SevenNet-l3i5 (machine-learned potential) predicts that GaAl<sub>2</sub>B<sub>2</sub>N<sub>5</sub> (R3m, #160) (remark: without LO-TO splitting) has a maximum zone-center phonon frequency (no LO-TO splitting) of 1104 1/cm.
PET-OMat-S (machine-learned potential) gives Co<sub>2</sub>CTe (Pmn2<sub>1</sub>, #31) (remark: without LO-TO splitting) a maximum zone-center phonon frequency (no LO-TO splitting) of 585 1/cm.
Measurements on unstrained Li3TaO4 (alloy, Fm-3m) find a smallest direct gap of 4.95 eV (diffuse reflectance). DFT-r2SCAN gives Li3TaO4 (Pmn21) (-0.5% uniaxial strain along [001]) a calculated lowest direct bandgap of 6.258 eV.
As measured, Sn (I41/amd) has a shear modulus of 18 GPa (cast). As measured, Sn (β (tetragonal), I41/amd) has a Young's modulus of 44 GPa. DFT-PBE gives bct Sn (I4/mmm, #139) a near-Fermi-level density of states (DOS, window half-width ≈ 0.2 eV) of 0.550 states/eV per atom, an average band velocity magnitude at E<sub>F</sub> of 14.83 10⁵ m/s, a Hill shear modulus of 7.95 GPa, a Young's modulus E in the Hill approximation of 22.57 GPa, an elastic stiffness constant C<sub>11</sub> of 54.34 GPa and an elastic stiffness constant C<sub>12</sub> of 49.08 GPa.
DFT-r2SCAN predicts that K<sub>2</sub>TaNbO<sub>6</sub> (P4mm, #99) (remark: doubtful: it includes the strain energy of another functional's geometry) has a ΔE<sub>f</sub> of -2.82 eV atom⁻¹.
PBE+U gives CuMnPO<sub>4</sub> (Cmcm, #63) a largest atomic spin magnetic moment of 4.650 Bohr magnetons.
DFT-PBEsol predicts that CoAgAl (P3m1, #156) has a cell length a of 2.766 angstrom, a length of lattice vector c of 6.288 angstrom, a crystal density of 7.723 g/cm3 and a mean nearest-neighbour (NN) spacing of 2.513 angstrom.
DFT-r2SCAN gives Li<sub>7</sub>SbO<sub>6</sub> (R3, #146) a calculated lowest direct bandgap of 4.260 eV.
PET-OMat-S (machine-learned potential) gives ZrNi<sub>4</sub>Zn (F-43m, #216) (-0.8% biaxial strain in the (110) plane) an energy relative to the unstrained structure of 1.495 meV atom⁻¹ and a mean in-plane stress (negative in compression) of -2.350 GPa.
MACE-MPA-0 (machine-learned potential) gives CuGaOS (P3m1, #156) a softest optical mode frequency at q = 0 (negative if unstable) of 55.33 1/cm.
Experimentally, unstrained SnO2 (tetragonal, P42/mnm) has a band gap of 3.6 eV. PBE0@PBE gives SnO<sub>2</sub> (P6<sub>3</sub>mc, #186) (+4.5% biaxial strain in the (0001) plane, other dimensions held) a calculated lowest direct bandgap of 3.015 eV.
DFT-PBEsol gives PbSi<sub>5</sub>Ge<sub>6</sub> (C2, #5) a volume of 22.6 Å³ per atom.
optB88-vdW predicts that InGa<sub>3</sub>Se<sub>3</sub>S (P3m1, #156) (-2% biaxial strain in the (0001) plane) has a hole conductivity effective mass (directional harmonic mean) of 0.290 m₀.
MACE-MPA-0 (machine-learned potential) predicts that CrTiCN (Cm) (-1.2% biaxial strain in the (001) plane) has an energy relative to the unstrained structure of 3.205 meV atom⁻¹ and a mean in-plane stress (negative in compression) of -5.002 GPa.
DFT-PBEsol predicts that Fe<sub>3</sub>Co<sub>2</sub>O<sub>5</sub> (R-3m, #166) (-1% uniaxial strain along [0001]) has a largest atomic spin magnetic moment of 3.485 Bohr magnetons.
DFT-r2SCAN predicts that SrCaTi<sub>2</sub>O<sub>6</sub> (Fm-3m, #225) has a ΔE<sub>f</sub> of -3.42 eV atom⁻¹.
DFT-PBE gives GaSc<sub>5</sub>N<sub>6</sub> (P-3m1, #164) a calculated lowest direct bandgap of 1.188 eV.
DFT-PBE gives Nb<sub>2</sub>CO (R-3m, #166) a near-Fermi-level density of states (DOS, window half-width ≈ 0.2 eV) of 0.293 states/eV per atom and an average band velocity magnitude at E<sub>F</sub> of 7.325 10⁵ m/s.
DFT-PBE predicts that rutile (TiO<sub>2</sub>) (+1.5% biaxial strain in the (001) plane) has a softest optical mode frequency at q = 0 (negative if unstable) of -124.8 1/cm.
PET-OMat-S (machine-learned potential) predicts that MoRu<sub>2</sub>Al (Fm-3m, #225) (remark: without LO-TO splitting) has a maximum zone-center phonon frequency (no LO-TO splitting) of 300 1/cm.
PET-OMat-S (machine-learned potential) predicts that GaPSe<sub>4</sub> (I-4, #82) has a volume of 28.2 Å³ per atom.
TPSS predicts that Li4RuIrO6 (C2) (+0.8% biaxial strain in the (010) plane) has a largest atomic spin magnetic moment of 1.672 Bohr magnetons.
DFT-PBEsol predicts that MgBr<sub>2</sub> (Cmcm, #63) (on the lattice of MgCl2) has a mean nearest-neighbour (NN) spacing of 2.415 angstrom and an average distance from the Br site to its first coordination shell of 2.446 angstrom.
PET-OMAD-S (machine-learned potential) gives Cs<sub>2</sub>SeBr<sub>6</sub> (Fm-3m, #225) a bulk modulus B of 9 GPa.
RPBE predicts that Sn3Ge3N8 (C2) (+1% uniaxial strain along [100]) has a calculated lowest direct bandgap of 0.720 eV.
PET-OMat-S (machine-learned potential) gives Heusler TiCo<sub>2</sub>Sn (Fm-3m, #225) (remark: without LO-TO splitting) a maximum zone-center phonon frequency (no LO-TO splitting) of 224 1/cm.
PET-OMat-S+D3(BJ) (machine-learned potential) gives In<sub>2</sub>GaSe<sub>3</sub> (C2/m, #12) (-4.5% biaxial strain in the (001) plane) a volume of 25.8 Å³ per atom.
Measurements on unstrained Si3N4 (cubic spinel, Fd-3m) find a band gap of 4.8 eV (powder, soft X-ray absorption and emission spectroscopy). HSE06@PBE gives beta-Si<sub>3</sub>N<sub>4</sub> (+0.75% shear strain between [11-20] and [1-100]) a calculated lowest direct bandgap of 5.958 eV.
DFT-PBEsol gives Sc4GaN5 (R3m) a hole conductivity effective mass (directional harmonic mean) of 2.181 m₀.
DFT (LDA) predicts that TiNbMoSi<sub>6</sub> (P2, #3) (remark: doubtful: it includes the strain energy of another functional's geometry) has a ΔE<sub>f</sub> of -0.62 eV atom⁻¹.
MACE-MPA-0 (machine-learned potential) predicts that Y2Sc2AlInP6 (P2/m) has a volume of 20.4 Å³ per atom.
DFT-PBEsol gives LaMnAu2 (P4/mmm) (+1% biaxial strain in the (001) plane) a strain perpendicular to the (001) plane of -1.014 %.